Computed values

| formula | symmetry | system | experiment | theory | volume [Å3/atom] |
|---|---|---|---|---|---|
| Mg2Fe3Ge | R-3m | - | - | PBEsol | 13.8 |
| trigonal Ge3SeTe2 | P3m1 | - | - | vdW-DF3-opt2 | 25.8 |
| Ga2AlAs3 | Cmc21 | Cmc21 order with 56% unlike pairs | - | PBEsol | 22.8 |
| Fe2Rh5Pd | I4/mmm | - | - | PBEsol | 13.2 |
| cubic K2SnCl6 | Fm-3m | +2% biaxial strain in the (001) plane | unstrained K2SnCl6 (Fm-3m): volume = 27.45 Å³/atom (diffraction) | PBEsol | 27.6 |
| KRuO3 | P21/c | - | - | HSE06 | 20.2 |
| orthorhombic IrCuAl2 | Cmme | - | - | N12 | 13.2 |
| tetragonal BaAgAl6 | P4/mmm | - | - | r2SCAN | 21.5 |
| tetragonal Ge7Si | P-4m2 | -2.4% (001) biaxial strain | - | PBEsol | 21.9 |
| 3R-indium monoselenide | - | -2% [1-100] uniaxial strain | - | HSE06+D3 | 29.8 |
| tetragonal Na3CrO4 | I-42m | - | - | PBEsol | 14.7 |
| orthorhombic Sn3GeO8 | C222 | - | - | PBEsol | 12.9 |
| trigonal RuCoNiAl3 | P3m1 | - | - | SevenNet-l3i5 (machine-learned potential) | 12.4 |
| monoclinic C3H5N3O4 | Cc | at 1.5 gigapascals | C3H5N3O4 (Cc) at ambient pressure: volume = 9.47 Å³/atom (173 K, diffraction) | r2SCAN+D3(BJ) | 8.5 |
| tetragonal YSc4Ir5 | P4/mmm | - | - | PBEsol | 16.8 |
| 1T-platinum ditelluride | - | -2% (0001) biaxial strain | unstrained PtTe2 (P-3m1): volume = 24.43 Å³/atom (diffraction) | OFR2 | 24.4 |